First-principles data

crystal; symmetry; system; observed; method; remark; result
AuLi₂Sn; #216; at 3 GPa; -; optB88-vdW; -; theoretical bandgap energy 0.0 eV
R8 Ge; #148; at 2.5 GPa; Ge (Fd-3m) at ambient pressure: volume 22.64 Å³/atom (298 K, diffraction); DFT-PBE; -; atomic volume 21 A^3/atom
AlGa₃O₆; #8; -0.5% biaxial strain in the (001) plane; Al0.5Ga1.5O3 (alloy, monoclinic beta, C2/m): band gap 5.15 eV (film, XPS energy loss onset); HSE06@PBE; -; theoretical minimum direct band gap 4.589 eV
Ge₃Mo₁₀Si₃; #42; -2.4% uniaxial strain along [100]; -; PBE+D2; -; theoretical bandgap energy 0.0 eV
O₆Si₂Zr; #5; +3.6% uniaxial strain along [010]; -; PET-MAD-S 1.6 (machine-learned potential); -; atomic volume 16 A^3/atom
In₂LuO₆Y; #156; at 9 GPa; -; DFT (r2SCAN); -; atomic volume 12 A^3/atom
InGa2AlO6; R3; -0.5% biaxial strain in the (0001) plane; -; PBE0@PBE; -; theoretical bandgap energy 4.7 eV
Sn2CS; P63/mmc; -; -; rSCAN; -; average DOS within approximately ±0.2 eV of the Fermi level 0.295 states/eV per atom
CdGa₄MgO₈; #216; +2% biaxial strain in the (001) plane; -; SevenNet-0+D3(BJ) (machine-learned potential); -; "strain energy per atom 3.865 meV atom⁻¹; mean in-plane stress (negative in compression) 2.705 GPa"
Cd₃MgO₆Zn₂; #8; -; -; PBEsol0; -; theoretical minimum direct band gap 2.339 eV
GePb₂Sn; #115; -3% uniaxial strain along [110]; -; DFT-PBEsol; -; atomic volume 35 A^3/atom
F₄KNaNi; #42; -; -; DFT-PBE; -; net magnetization 0.0 μB per atom
CoFe₂MnNi₄; #47; -; -; SevenNet-0 (machine-learned potential); -; bulk modulus 135 GPa
Ba₃Hf₂O₉Sn; #65; at 10 GPa; -; DFT-PBE; -; electron effective mass 0.56 m₀
BiLi₄Nb₂O₁₂Ta; #146; -1.5% uniaxial strain along [0001]; -; rev-vdW-DF2; doubtful: it includes the strain energy of another functional's geometry; strain energy per atom 3.068 meV atom⁻¹
O₂V; #152; -; -; DFT-PBE; -; net magnetization 0.3 μB per atom
O₄SiSn; #65; -; -; r2SCAN+rVV10; -; theoretical bandgap energy 2.8 eV
Be₃Cd₃SSe₅; #156; -; -; SevenNet-l3i5+D3(BJ) (machine-learned potential); -; bulk modulus 58 GPa
AlAs₄Ga₃; #8; +1.5% uniaxial strain along [001]; -; DFT-PBEsol; -; "a 13.26 Å; unit-cell parameter b 7.998 Å; unit cell dimension c 9.727 Å; volumetric mass density 4.806 g/cm³; ⟨dNN⟩ 2.461 Å; shortest center-to-vertex distance in the Ga coordination polyhedron 2.461 Å"
O₃SrTi; #38; -; O3SrTi (Pm-3m): volume 11.91 Å³/atom (diffraction); DFT (r2SCAN); -; atomic volume 12 A^3/atom
Cd₂MnSeTe₂; #44; -1% biaxial strain in the (001) plane; -; DFT-PBEsol; doubtful: the gap is so narrow that the bands may be inverted; electron effective mass 0.04 m₀
perovskite CrInO₃; -; -; -; PBE+U; -; heat of formation -2.1 eV per atom
Y2TaAsO8; Cm; -; -; DFT-PBE; -; "volumetric mass density 6.247 g/cm³; ⟨dNN⟩ 1.950 Å; a 14.77 Å; unit-cell parameter b 3.807 Å; unit cell dimension c 5.321 Å; conventional unit cell angle β 93.56 deg"
WMo2N3; P-6m2; +2% biaxial strain in the (11-20) plane; -; DFT (r2SCAN); -; strain component in the direction normal to (112̄0) -1.425 %
O₆Si₂Sn; #5; +1.5% uniaxial strain along [100]; -; rigid-ion Morse (force field); -; lowest optical-branch frequency at the BZ center (negative for an imaginary mode) 91.02 cm⁻¹
Al₂CoCu; #160; +3% biaxial strain in the (10-10) plane; -; DFT-PBE; -; "unit cell dimension c 25.44 Å; volumetric mass density 5.290 g/cm³; ⟨dNN⟩ 2.527 Å; shortest center-to-vertex distance in the Al coordination polyhedron 2.461 Å; maximum first-shell bond length around aluminum 2.951 Å; strain component in the direction normal to (101̄0) -2.991 %"
Bi₂Te₄Zn; -; sheet; -; GLLB-SC; -; electron effective mass 0.24 m₀
SSeSn; -; sheet; -; LAK; -; electron affinity (EA) 4.9 eV
PbSnTe₂; #51; -0.5% biaxial strain in the (001) plane; -; DFT-PBE; doubtful; average DOS within approximately ±0.2 eV of the Fermi level 0.092 states/eV per atom
AlTa; #166; -; -; DFT-PBE; -; "average DOS within approximately ±0.2 eV of the Fermi level 0.634 states/eV per atom; average Fermi velocity 4.724 10⁵ m/s"
Ga₂Y; #191; -; -; DFT-PBE; -; "average DOS within approximately ±0.2 eV of the Fermi level 0.415 states/eV per atom; average Fermi velocity 6.439 10⁵ m/s"
CdS₃SeZn₃; #160; +3% biaxial strain in the (0001) plane, other dimensions held; -; PBE+D3; -; theoretical bandgap energy 1.2 eV